| crystal | space group | system | experimental value | functional | remark | result |
|---|---|---|---|---|---|---|
| RuAsSe | P2_1/c | - | - | HSE06 | - | theoretical E_g (direct) 1.698 eV; harmonic average of the effective mass of holes over crystal directions 0.850 m₀ |
| BiAs2SbSe2Te4 | Pm | - | - | LDA | - | theoretical E_g (direct) 0.323 eV |
| InB3N2P2 | Pmm2 | +3% biaxial strain in the (010) plane | - | HSE06 | - | theoretical E_g (direct) 0.823 eV; median energy of optical excitations 2.748 eV |
| C4H4TlI3N2 | P-1 | -1.5% uniaxial strain along [010] | - | PBE0+SOC | - | theoretical E_g (direct) 3.433 eV |
| K2NiF4-type Ca2GeO4 | I4/mmm | - | - | B1WC | - | theoretical E_g (direct) 5.355 eV |
| SrCd2As2 | P-3m1 | - | - | HSE06 | - | theoretical E_g (direct) 0.878 eV |
| moissanite-6H (SiC) | - | +1.5% shear strain between [1-100] and [11-20] | SiC (6H, P63mc): hole mass 1 m_e (p-type, Hall measurements); unstrained SiC (3C, F-43m): smallest direct gap 6.0 eV (298 K) | HSE06 | - | theoretical E_g (direct) 4.112 eV; harmonic average of the effective mass of holes over crystal directions 0.670 m₀; median energy of optical excitations 8.897 eV; strain energy per atom 1.487 meV atom⁻¹; shearing stress (τ) 3.093 GPa |
| CaWO4 | I4_1/a | - | - | HSE06 | - | theoretical E_g (direct) 5.740 eV |
| AgCN | R3m | +1% biaxial strain in the (11-20) plane, other dimensions held | - | evGW0@r2SCAN | - | theoretical E_g (direct) 6.688 eV |
| dolomite-type Mg0.5Cd0.5CO3 | R-3 | -4.5% uniaxial strain along [11-20] | - | mBJ | - | theoretical E_g (direct) 7.178 eV |
| CSe2 | P4_2/mnm | at 6 GPa | - | HLE17 | - | theoretical E_g (direct) 1.694 eV |
| ordered Mg0.4Cd0.6S | I-4m2 | on the lattice of Mg2Cd3Se5 | - | HSE06 | - | theoretical E_g (direct) 2.422 eV; Hill shear modulus 20.85 GPa; VRH-averaged elastic modulus E 51.15 GPa; c11 63.47 GPa; c12 8.77 GPa; c13 21.92 GPa |
| CuAlC4N4 | P-43m | - | - | PBEsol | - | theoretical E_g (direct) 3.171 eV |
| Sr4Ti3O10 | I4/mmm | at 3 GPa | - | WC | - | theoretical E_g (direct) 2.164 eV |
| ordered Cd0.125Hg0.125Zn0.75Te | Cm | +1.5% uniaxial strain along [010] | - | HSE06 | - | theoretical E_g (direct) 1.471 eV |
| rhombohedral LaAlO3 | - | - | band gap 5.6 eV (single crystal, optical measurement) | LDA | - | theoretical E_g (direct) 3.999 eV |
| iodide of Millon's base (Hg2NI) | - | - | - | TASK | - | theoretical E_g (direct) 1.580 eV |
| C22H10Cl4N2 | P-1 | at 1 GPa | - | HSE06+D3(BJ) | - | theoretical E_g (direct) 2.054 eV |
| C18H14O2Se2 | P-1 | +3% biaxial strain in the (001) plane, other dimensions held | - | HSE06+D3 | - | theoretical E_g (direct) 1.771 eV; strain energy per atom 0.798 meV atom⁻¹; ⟨σ_∥⟩ (tension positive) 0.639 GPa |
| SrZnSi2O6 | R-3 | on the lattice of SrZnC2O6 | - | DD-r2SCANH | - | theoretical E_g (direct) 8.261 eV |
| ordered K1.75Na0.25O | Imm2 | - | - | vdW-DF3-opt2 | - | theoretical E_g (direct) 0.592 eV |
| Ca3HfGeO7 | I4mm | on the lattice of Sr3HfGeO7 | - | SCAN | - | theoretical E_g (direct) 3.185 eV |
| CdI2-type NiO2 | - | - | - | LDA | doubtful: it relaxed to a cell whose proportions differ from the given one's by over 8% | theoretical E_g (direct) 0.971 eV |
| TiZr3S4Se4 | P3m1 | +1% uniaxial strain along [1-100] | - | HSE06+D3 | - | theoretical E_g (direct) 1.048 eV; strain energy per atom 0.800 meV atom⁻¹; stress along the uniaxial loading direction (positive for tension) 1.188 GPa |
| ZnHfO3 | Amm2 | - | - | HSE06 | - | theoretical E_g (direct) 4.488 eV |
| N | C2221 | at 1 GPa | N2 (Pa-3): optical gap 8.5 eV (film, 6 K, VUV absorption) | LDA | - | theoretical E_g (direct) 6.831 eV |
| keatite (SiO2) | P4_32_12 | +1.5% uniaxial strain along [001] | unstrained SiO2 (P42/mnm): optical gap 8.75 eV (single crystal, 290 K, optical absorption threshold) | optB88-vdW | - | theoretical E_g (direct) 5.686 eV |
| C14H10Br2 | P21/c | - | - | r2SCAN+D3(BJ) | - | theoretical E_g (direct) 3.619 eV |
| Y2ScInO6 | R-3 | - | - | GW (G0W0 from HSE06) | - | theoretical E_g (direct) 6.456 eV; median energy of optical excitations 10.47 eV |
| In4Al2Sb3As3 | P-4m2 | +2.4% biaxial strain in the (001) plane | - | HSE06 | - | theoretical E_g (direct) 0.290 eV; median energy of optical excitations 3.686 eV |
| vacancy-ordered double perovskite Rb2PtCl6 | Fm-3m | +0.5% biaxial strain in the (001) plane | - | HSE06 | - | theoretical E_g (direct) 3.277 eV |
| CaGa4O7 | C2/c | +1.5% shear strain between [100] and [010] | - | HSE06 | doubtful: the cell may not be fully relaxed | theoretical E_g (direct) 4.441 eV |